First-principles data

According to LDA, strontium-doped ZrO2 in the polar Pca2_1 phase, Sr on 3.12% of cation sites with compensating V_O on 1.56% of O sites ((001) film at -1% biaxial strain, one quasi-random Zr31SrO63 cell) (remark: not checked against measurements) has a unit-cell edge length a of 5.170 angstrom, a b-axis length of 4.971 angstrom and a c lattice parameter of 5.090 angstrom.
According to PBEsol, Pca2_1 HfO2:(Al,Ge) with 12.5% Al and 6.25% Ge on the cation sublattice and 3.12% charge-compensating V_O on the O sublattice (stress-free, one quasi-random Hf26Al4Ge2O62 cell) (remark: not checked against measurements; the polar phase is strongly distorted) has a unit-cell edge length a of 5.213 angstrom, a b-axis length of 4.982 angstrom and a c lattice parameter of 4.991 angstrom.
According to PBEsol, polar orthorhombic (Pca21) Hf0.5Zr0.5O2 with N on 1.56% of the anion sites and F on 1.56% of the anion sites (stress-free, one quasi-random Hf16Zr16O62NF cell) (remark: not checked against measurements) has a unit-cell edge length a of 5.243 angstrom, a b-axis length of 5.038 angstrom and a c lattice parameter of 5.064 angstrom.
At the r2SCAN level, Ag3O (space group No. 162) shows a lattice parameter along the a axis of 5.322 angstrom and a unit-cell parameter c of 4.972 angstrom. In the lab, Ag3O (P-31m) shows a = 5.318, c = 4.951 Å.
According to PBEsol, wurtzite AlN co-doped with Be (16.7% of cation sites) and Hf (16.7% of cation sites) (stress-free, one quasi-random Al32Be8Hf8N48 cell) (remark: not checked against measurements) has a unit-cell edge length a of 3.172 angstrom and a c lattice parameter of 4.890 angstrom.
At the PBEsol level, SrCu2Ga (space group No. 166) shows a lattice parameter along the a axis of 4.2143 angstrom and a unit-cell parameter c of 15.8066 angstrom. In the lab, SrCu2Ga (R-3m) shows a = 4.271, c = 15.925 Å (diffraction).
According to r2SCAN, the layered hexagonal polymorph of AlN (kept unbuckled) with scandium on 33.3% of all metal sites (those of one basal plane filled before the adjacent plane is started) (stress-free, Al32Sc16N48 cell) has a unit-cell edge length a of 3.470 angstrom and a c lattice parameter of 4.222 angstrom.
According to r²SCAN+rVV10, oxygen-deficient ferroelectric o-phase HfO2 (Pca2_1), uncompensated, O-site vacancy fraction 1.56% ((111) film at 0% biaxial strain, Hf32O63 cell) (remark: not checked against measurements) has a unit-cell edge length a of 5.228 angstrom, a b-axis length of 5.017 angstrom and a c lattice parameter of 5.036 angstrom.
At the PBEsol level, polar orthorhombic (Pca21) Hf0.5Zr0.5O2 with Gd on 12.5% of the cation sites and Ta on 12.5% of the cation sites (stress-free, one quasi-random Hf12Zr12Gd4Ta4O64 cell) (remark: not checked against measurements) shows a unit-cell edge length a of 5.262 angstrom, a b-axis length of 5.065 angstrom and a c lattice parameter of 5.087 angstrom.
At the r²SCAN+rVV10 level, rutile TiO2 with 4 Ga for Ti and 4 Ta for Ti in 8 formula units (lowest arrangement found, stress-free, space group P-421m, the ideal rutile cell's axes a ≤ b) (remark: not checked against measurements) shows a unit-cell edge length a of 4.625 angstrom, a cell length b of 4.625 angstrom, a unit cell parameter c of 3.030 angstrom and a formula-unit volume of 32.40 Å^3.
At the r2SCAN level, zinc blende Al0.75Sc0.25N with P on 8.33% of the anion sites (stress-free, one quasi-random Al36Sc12P4N44 cell) (remark: not checked against measurements) shows a unit-cell edge length a of 4.579 angstrom.
According to PBEsol, wurtzite AlN alloyed with Ga at 8.33% of the cation sites (stress-free, one quasi-random Al44Ga4N48 cell) has a unit-cell edge length a of 3.118 angstrom and a c lattice parameter of 5.004 angstrom.
At the PBEsol level, B3-type GaN with cation-site occupancies of 8.33% Mg and 4.17% Nb (stress-free, one quasi-random Ga42Mg4Nb2N48 cell) (remark: not checked against measurements) shows a unit-cell edge length a of 4.531 angstrom.
According to LDA, wurtzite Al0.75Sc0.25N alloyed with B at 8.33% of the cation sites ((0001) film at 0% biaxial strain, one quasi-random Al32Sc12B4N48 cell) (remark: not checked against measurements) has a unit-cell edge length a of 3.186 angstrom and a c lattice parameter of 4.902 angstrom.
At the r²SCAN+rVV10 level, aluminum-doped Hf0.5Zr0.5O2 in the polar Pca2_1 phase, Al on 6.25% of cation sites with compensating V_O on 1.56% of O sites ((001) film at -3% biaxial strain, one quasi-random Hf15Zr15Al2O63 cell) (remark: not checked against measurements) shows a unit-cell edge length a of 5.083 angstrom, a b-axis length of 4.868 angstrom and a c lattice parameter of 5.148 angstrom.
According to LDA, polar orthorhombic (Pca21) ZrO2 with Sc on 3.12% of the cation sites and Cl on 1.56% of the anion sites (stress-free, one quasi-random Zr31ScO63Cl cell) (remark: not checked against measurements) has a unit-cell edge length a of 5.226 angstrom, a b-axis length of 5.028 angstrom and a c lattice parameter of 5.038 angstrom.